LDA (VWN) predicts that TiAl2 (Cmcm) (fixed MoAl2 cell) has a density of states within about 0.2 eV of the Fermi level of 0.655 states/eV per atom.

hybrid DFT (HSE06) gives YHfNO2 (I212121) a theoretical band gap of 3.65 eV.

DFT (PBEsol) predicts that LaIn3Cu4O8 (R-3m) has a volume of 14.7 Å³/atom.

DFT (r2SCAN) predicts that InGa3Sb4 (P3m1) (remark: doubtful) has a lattice thermal conductivity along the c axis at 300 K of 10.96 W/(m K).

PBEsol+DMFT gives ZrNiSi (P-62m) a largest lasting moment of a d shell in the paramagnet of 0.069 μB, a largest instantaneous moment of a d shell of 1.028 μB and a mass enhancement of the quasiparticles of 1.177.

DFT (PBEsol) gives KLiCdO2 (P3m1) an energy of formation of -1.35 eV/atom.

mBEEF predicts that NbW3Se7Te (P3m1) has a density of states within about 0.4 eV of the Fermi level of 0.282 states/eV per atom.

GW (G0W0 from r2SCAN) gives B2AsP (P-4m2) a theoretical band gap of 1.90 eV.

OFR2 predicts that NbIr3 (P63/mmc) has a density of states within about 0.2 eV of the Fermi level of 0.358 states/eV per atom.

PET-MAD-S 1.6+D3(BJ) (machine-learned potential) predicts that MgCd2Hg3Te6 (P3m1) has an elastic constant C44 of 9.10 GPa, a Poisson's ratio (Hill average) of 0.382, a longitudinal speed of sound in a polycrystal of 2.885 km/s, a transverse speed of sound in a polycrystal of 1.263 km/s and an elastic Debye temperature of 130.5 K.

vdW-DF-C09 gives PdAu (C2/m) a density of states within about 0.2 eV of the Fermi level of 0.809 states/eV per atom and a mean Fermi velocity of 3.517 10⁵ m/s.

PET-MAD-S 1.6 (machine-learned potential) gives TaVWRu (P4mm) (under uniaxial strain of -4.5% in the [110] direction, other dimensions fixed) (remark: without LO-TO splitting) a top optical phonon of 298 cm-1.

DFT (LDA) predicts that Mg2PdH4 (I4/mmm) has a volume of 8.6 Å³/atom.

optPBE-vdW predicts that La4GePTe2 (P2/m) has a volume of 32.1 Å³/atom.

vdW-DF gives Cs3KTe2 (P-4m2) a volume of 56.6 Å³/atom.

r2SCAN-L gives YNaSTe (Cmmm) a hole mass (harmonic mean over directions) of 0.357 m_e.

PET-MAD-S 1.6 (machine-learned potential) gives IrCu8 (I4/mmm) (under uniaxial strain of +1.5% in the [110] direction, other dimensions fixed) a lowest optical phonon at the zone centre (negative if imaginary) of 116.1 cm⁻¹.

PBEsol+DMFT predicts that HfZr2Ta3Mn6 (Cmmm) has a largest lasting moment of a d shell in the paramagnet of 0.331 μB, a largest instantaneous moment of a d shell of 1.869 μB and a mass enhancement of the quasiparticles of 1.366.

PET-MAD-S 1.6 (machine-learned potential) gives MgSrF2 (R-3m) (remark: without LO-TO splitting) a top optical phonon of 356 cm-1.

HISS gives tetragonal YC2 (I4/mmm) (+1% biaxial strain in the (001) plane) (remark: without LO-TO splitting) a top optical phonon of 1780 cm-1.

r2SCAN+rVV10 predicts that Ca2Rh3As (R-3m) has an energy of formation of -0.73 eV/atom.

DFT (PBEsol) gives Sc2AlN3 (Immm) (at 2 GPa) a lattice constant a of 3.050 Å, a lattice constant b of 4.398 Å, a lattice constant c of 9.121 Å, a density of 4.313 g/cm³, a mean distance to the nearest neighbour of 2.120 Å and a shortest distance from N to its first shell of neighbours of 2.087 Å.

In experiments on SiO2 (phase not stated), the bulk modulus is 38 GPa (silica). DFT (PBEsol) gives silicon dioxide (P1) a bulk modulus of 51 GPa.

As measured, unstrained PtSn (P63/mmc) has a volume of 19.81 Å³/atom (diffraction). DFT (PBEsol) gives NiAs-type PtSn (P63/mmc) ((11-20) biaxial strain, ε = -0.8%) a volume of 19.9 Å³/atom.